Simulation summary

chalcopyrite MgSiP2
functional: DFT-PBE
formation energy: -0.45 eV atom⁻¹

ordered Al0.25Ga0.75P (space group P-43m)
functional: GFN1-xTB (tight binding)
maximum phonon frequency at Γ (simulation cell): 361.1 1/cm
formation energy referenced to the F-43m phases of GaP and AlP: -34.48 meV atom⁻¹

Ga2InP3 (space group Cmc2_1)
functional: GFN1-xTB (tight binding)
volume per atom: 23.4 A^3/atom

Sn3S2Se4 (space group Cm)
functional: r2SCAN+rVV10
harmonic average of the effective mass of holes over crystal directions: 0.671 m_0

ZrNbC2 (space group R-3m), neutral Nb vacancy, 28-atom cell, from the pure elements
functional: LAK
remark: doubtful: it includes the strain energy of another functional's geometry
E_form: 6.43 eV

NiCoFe2 (space group P4/mmm), (110) face, 5.4 Å thick film
functional: DFT-PBE
work function φ: 4.63 eV

NbTaK2O6 (space group Pm), neutral O monovacancy (site 2 of 5), 30-atom cell, chemical potentials of the pure elements
functional: MACE-MPA-0 (machine-learned potential)
E_form: 4.83 eV

ordered Mo0.5W0.5S2 (space group Cm), freestanding sheet, 3 layers thick
functional: HSE06@PBE
calculated bandgap energy: 1.55 eV
measured: Mo0.5W0.5S2 (alloy, P63/mmc): band gap = 2.2 eV (1 layer, 300 K, scanning tunnelling spectroscopy)